Crystal  Symmetry  System  Theory  Remark  Result  measured
Ge<sub>2</sub>Si<sub>5</sub>C  I-4, No. 82  (100) surface plane, 5.3 Å film  DFT (PBE)  -  VBM depth below vacuum 4.9 eV  -
MnNiP2S6  C2  neutral S vacancy (site 2 of 3), 30-atom cell  B3LYP  -  calculated largest gap near E<sub>F</sub> 1.483 eV; calculated energy separation between the highest filled and lowest empty states 1.483 eV; net magnetic moment of the simulation cell (spin only) 9 μ_B; max. atomic spin moment m<sub>s</sub> 4.374 μ_B  -
ZnScSi  P-6m2, No. 187  Ti-on-Sc substitution, 16.7% Ti  r2SCAN+D3(BJ)-ATM  -  density of states N(E) averaged over approximately E<sub>F</sub> ± 0.4 eV 0.370 states/eV per atom  -
tetragonal KSbF<sub>6</sub>  P4<sub>2</sub>/mcm, No. 132  -  SevenNet-0 (machine-learned potential)  -  enthalpy of formation -2.6 eV/atom  -
4H-Cu  P63/mmc  (0001) surface, 14.5 Å film  DFT (PBEsol)  doubtful: the k-mesh, or the interpolation on it, may be too coarse  surface formation energy 1.7 J m-2  Cu (Fm-3m): mean surface energy = 1.72 J/m² (at melting point)
Cd2AsPSe6  -  neutral Cd vacancy (site 2 of 2) in a sheet, 30-atom cell  DFT (PBEsol)  doubtful: the moment doesn't fit the electron count, so bands are partly filled on this k-mesh  net magnetic moment of the simulation cell (spin only) 0.974 μ_B; max. atomic spin moment m<sub>s</sub> 0.051 μ_B  -
NaLiCr2O4  P-1  -  DFT (PBE)  -  max. atomic spin moment m<sub>s</sub> 2.312 μ_B  -
MoTaN<sub>2</sub>  P-3m1, No. 164  (10-10) surface plane, 7.5 Å film  DFT (PBEsol)  -  density of states N(E) averaged over approximately E<sub>F</sub> ± 0.2 eV 0.457 states/eV per atom  -
HfSiO<sub>4</sub>  F-43m, No. 216  -  PBE0@PBE  -  calculated minimum direct band gap 7.163 eV  -
TiAg<sub>4</sub>S<sub>4</sub>  I-42m, No. 121  -  DFT (PBE)  -  calculated minimum direct band gap 1.695 eV  -
GaNb4Se8  F-43m  (001) surface, 15.5 Å film  PET-OMat-S (machine-learned potential)  -  surface formation energy 0.3 J m-2  -
ordered AlSe<sub>0.5</sub>S<sub>0.5</sub>  R3m, No. 160  two-dimensional crystal, 2 layers  HSE06@PBE  doubtful  VBM depth below vacuum 6.2 eV  -
PbCa<sub>2</sub>O<sub>4</sub>  Pbam, No. 55  (010) surface plane, 14.6 Å film  r2SCAN meta-GGA  -  CBM depth below vacuum 3.2 eV  -
AlY<sub>2</sub>Si<sub>2</sub>  Immm, No. 71  -  DFT (PBEsol)  -  density of states N(E) averaged over approximately E<sub>F</sub> ± 0.2 eV 0.475 states/eV per atom  -
AgLaSb<sub>2</sub>  P4/nmm, No. 129  -  r2SCAN meta-GGA  -  a-axis lattice constant 4.403 angstrom; lattice parameter c 11.09 angstrom  a = 4.391, c = 10.848 Å (tetragonal ZrCuSi2-type, powder XRD)
6H-ZnS  P63mc  (10-10) surface, 10.9 Å film  PBE+rVV10L  -  calculated energy band gap 1.0 eV  bulk ZnS (6H, P63mc): band gap = 3.84 eV
Zn<sub>3</sub>Cd<sub>3</sub>Se<sub>3</sub>Te<sub>2</sub>S  Cm, No. 8  -  DFT (PBEsol)  -  electron effective mass m* 0.08 m0  -
Ni<sub>2</sub>YSi<sub>2</sub>  I4/mmm, No. 139  Al-on-Ni substitution, 1 in 10  MACE-MPA-0 (machine-learned potential)  -  substitution energy E<sub>sub</sub> 0.7 eV  -
AlTaO4  C2/m  (001) surface, 18.6 Å film  DFT (PBE)  -  mean distance to the closest neighbouring atom 1.876 angstrom; geometric slab thickness excluding atomic radii 17.03 angstrom; minimum interatomic distance 1.806 angstrom  -
AgAl  P4/mmm, No. 123  -  LAK  -  density of states N(E) averaged over approximately E<sub>F</sub> ± 0.4 eV 0.320 states/eV per atom; isotropically averaged Drude plasma energy 8.115 eV; in-plane Drude plasma frequency 8.180 eV; bare c-axis plasma frequency ω<sub>p</sub>,c 7.983 eV; ρ<sub>0λ</sub> averaged over transport directions 8.929 10⁻¹⁶ Ω m²; in-plane ρλ product 8.718 10⁻¹⁶ Ω m²  -
bcc V  -  (110) surface plane, 6.3 Å film  DFT (PBEsol)  -  mean distance to the closest neighbouring atom 2.496 angstrom; geometric slab thickness excluding atomic radii 4.021 angstrom; minimum interatomic distance 2.496 angstrom  -
MgZnGe2O6  R3  -  DFT (PBEsol)  -  elastic stiffness constant C<sub>33</sub> 273.7 GPa; elastic stiffness constant C<sub>44</sub> 56.65 GPa; polycrystalline Poisson's ratio ν (Hill average) 0.303; longitudinal sound velocity v<sub>l</sub> (polycrystalline) 7.188 km s⁻¹; isotropic aggregate V<sub>S</sub> 3.821 km s⁻¹; θ<sub>D</sub> from elastic constants 592.8 K  -
ordered InP<sub>0.5</sub>Sb<sub>0.5</sub>  R3m, No. 160  neutral P vacancy, 28-atom cell, from the pure elements  DFT-LDA  doubtful: it includes the strain energy of another functional's geometry  E<sub>f</sub> 2.1 eV  -
Ge  R-3m, No. 166  neutral interstitial F atom, under +2% of biaxial strain in the (111) plane, 32-atom cell, from the pure elements  PET-MAD-S 1.6 (machine-learned potential)  -  E<sub>f</sub> -2.0 eV  -
InCuO<sub>2</sub>  R3m, No. 160  (11-20) surface plane, 7.0 Å film  DFT (PBE)  -  mean distance to the closest neighbouring atom 1.971 angstrom; geometric slab thickness excluding atomic radii 5.424 angstrom; minimum interatomic distance 1.827 angstrom  -
ordered Ga<sub>0.8</sub>Al<sub>0.2</sub>As  Imm2, No. 44  -  DFT (PBEsol)  -  a-axis lattice constant 4.010 angstrom; lattice parameter b 20.04 angstrom; lattice parameter c 5.664 angstrom  -
zinc-blende GaN  F-43m  (110) surface, 9.5 Å film  DFT-LDA  -  VBM depth below vacuum 6.1 eV  GaN (P63mc): ionisation energy = 7.5 eV (p-type; sum of electron affinity and band gap)
MgSrF<sub>4</sub>  Cmc2<sub>1</sub>, No. 36  (010) surface plane, 14.7 Å film  PBE0@PBE  -  calculated minimum direct band gap 9.203 eV  -
La3Sc  Imm2  (100) surface, 9.0 Å film  r2SCAN meta-GGA  -  work function Φ 2.8 eV  -
Pb5SeTe4  R-3m  -  MACE-MPA-0 (machine-learned potential)  -  lowest zone-center optical phonon frequency (negative if imaginary) 24.49 1/cm  -
Co  -  (0001) slab, about 8 Å thick  DFT (PBEsol)  -  work function Φ 5.1 eV  -
beta-Si<sub>3</sub>N<sub>4</sub>  -  (0001) surface plane, 7.3 Å film  DFT (PBE)  -  surface formation energy 2.7 J m-2  Si3N4 (phase not stated): mean surface energy = 1.8 J/m² (clean powder)